Simulation summary

Formula  Symmetry  Functional  Bulk modulus K [GPa]  experimental value
olivine FePO4  Pnma  r2SCAN+U  61  FePO4 (P3121): bulk modulus = 24.2 GPa (high-pressure neutron powder diffraction)